Calculated properties

La₂Mn₆CrRh₇O₂₄ [R3̄, No. 148]; HSE; calculated band gap 2.5 eV
BaNiO₂ [Cmcm, No. 63], Cl at an interstitial site (Clᵢ); r²SCAN (remark: may include the filling of a band); binding energy of one added Cl atom 0.28 eV
Ca₂GaAlO₅ [Ima2, No. 46]; HSE; calculated band gap 4.6 eV
InAs₂Te [P4/mmm, No. 123]; r2SCAN+rVV10; energy of formation 0.0 eV/atom
SrBiSbO₆ [P312, No. 149]; HSE; calculated least direct gap 3.44 eV; calculated band gap with spin-orbit coupling 3.33 eV
BiMnO(AsO4) [P-1]; r2SCAN+U; energy of formation -1.7 eV/atom
Er₃Ni₆Si₂ [Im3̄m, No. 229]; r²SCAN (remark: 4f levels left out); calculated band gap 0.0 eV
YScSi₂O₇ [C2, No. 5]; an estimate of Ce³⁺'s light (r2SCAN+U ΔSCF and a learned potential's force constants, scaled to measurement); estimated energy of Ce³⁺'s 5d-4f emission 3.26 eV
Sr₂₄ZrSn₃O₃₂ [Pm3̄m, No. 221]; r2SCANh; net moment 0.0 μB/atom
(100) Hg₄Se₃S surface [Pmn2₁, No. 31]; r2SCAN+rVV10 (remark: perhaps lowered by a distortion); surface energy 0.3 J/m2
CoIr₄ [I4/m, No. 87]; r²SCAN; volume 14 Å³/atom
YCu₂ [Imma, No. 74]; r²SCAN (remark: another defect is cheaper); energy of the cheapest swap of two unlike atoms 2.86 eV
La₄Se₇S [P1, No. 1]; r2SCAN+D4; net moment 0.0 μB/atom
Rb₄OBr₂ [P6̄2m, No. 189]; r2SCAN+rVV10; bulk modulus 17 GPa
(100) Mg₂ZnSeS₂ surface [Cmc2₁, No. 36]; r2SCAN+rVV10; surface energy 0.6 J/m2
Hf2TiO6 [Pbcn]; r²SCAN; density 8.08 g/cm³; energy above competing phases 22 meV/atom; cohesive energy 7.45 eV/atom
Ni₄TiGeO₈ [F4̄3m, No. 216], neutral vacancy on the O sublattice (V_O); r2SCAN+U; change of the net moment by a vacancy 0.00 μB
Ni8Zn [P-31m]; r2SCAN+rVV10; energy of formation 0.0 eV/atom
ScIn₂ [Cmmm, No. 65]; r2SCAN+rVV10; elongation of the equilibrium shape 1.04; flatness of the equilibrium shape 1.049; mean surface energy of the equilibrium shape 1.10 J/m²; formation energy of a 5 nm particle -0.288 eV per atom; sphericity of the equilibrium shape 0.93
Sr₃Al₂O₆ [R3̄, No. 148]; r²SCAN; density 4.06 g/cm³; energy above competing phases 29 meV/atom; cohesive energy 5.88 eV/atom
Cr3Si-type Mo₃Si; r2SCAN+rVV10; energy of formation -0.3 eV/atom; vs measured: formation enthalpy -0.3244 eV/atom (298 K, combustion calorimetry)
(131) ScCoSi₃ surface [Cmmm, No. 65]; r²SCAN; adsorption energy of whole H2O in r2SCAN -0.82 eV
(101̄3) Ti₃NbAl₂ surface [P3̄m1, No. 164]; r²SCAN; work function 4.0 eV
(101̄0) Na₃Ca₃AlSb₄ surface [P6₃mc, No. 186]; HSE06, as a correction to r2SCAN+rVV10; ionisation energy by HSE06 2.72 eV; electron affinity by HSE06 1.87 eV
Ba₃La₂Ti₂Nb₂O₁₅ [P3̄m1, No. 164]; r²SCAN; net moment 0.0 μB/atom
Nd₈Cr₇RhO₂₄ [P1̄, No. 2]; r2SCAN+U; shear modulus 93 GPa; Young's modulus 242 GPa
TbPt₂Be₂ [P4/nmm, No. 129], neutral vacancy on the Tb sublattice (V_Tb); r²SCAN (remark: 4f moments left out); change of the net moment by a vacancy 0.00 μB
TiSn₄O₁₀ [P4̄2₁m, No. 113]; HSE; calculated least direct gap 3.18 eV; calculated band gap with spin-orbit coupling 3.19 eV; density 6.47 g/cm³; energy above competing phases 23 meV/atom
Ga₃Re(NO₂)₄(NO₃)₁₆ [P1, No. 1]; HSE; calculated band gap 1.6 eV
CaPbAl4O8 [Imm2]; r2SCAN+rVV10; volume 13 Å³/atom
La₁₇Sn₆MoO₃₆ [P1, No. 1]; r²SCAN; energy of formation -3.0 eV/atom
Ca₂Bi₁₀O₁₇ [P1, No. 1], F at an interstitial site (Fᵢ); the study of a defect (r2SCAN+rVV10, against HSE06's band edges); defect's formation energy in mid-gap, under the growth that favours it 0.51 eV; interstitial's formation energy in mid-gap, from its element -3.11 eV